Calculated properties

We ran DFT-PBEsol on the (100) surface of CuTiGe [I4/mmm] (10.8 Å film) and found that its work function is 4.43 eV.
When Be2C [Fm-3m] is calculated with SG4, the volume is 6.7 Å³/atom. As measured, Be2C (Fm-3m) has a volume of 6.77 Å³/atom (diffraction).
We ran DFT-r2SCAN on a neutral Ba vacancy defect in tetragonal Ba2AgGa4Ge3 [P-4m2, No. 115] (supercell of 30 atoms) and found that its mean outward shift of the defect site's first shell of neighbours is -0.053 Å and its largest shift of a host atom is 0.129 Å.
When the (001) tetragonal SrNi4P2 surface [P4_2/mnm, No. 136] (t_film = 5.2 Å) is calculated with DFT-HSE06, the work function is 3.31 eV.
We ran PET-MAD-S 1.6 (machine-learned potential) on the (100) tetragonal SrMgGaGe2 surface [I-4m2, No. 119] (t_film = 6.5 Å) and found that its surface energy is 0.92 J/m2.
When the (100) surface of KIO2F2 [Pca21] (8.3 Å film) is calculated with DFT-HSE06, the theoretical band gap is 5.72 eV.
We ran DFT-r2SCAN on the (001) surface of TiFeP [Pnma] (10.1 Å film) (remark: doubtful) and found that its surface energy is 2.15 J/m2.
When the (110) tetragonal Mn2Au3Al surface [P4mm, No. 99] (t_film = 7.1 Å) is calculated with MACE-MPA-0 (machine-learned potential), the surface energy is 0.76 J/m2.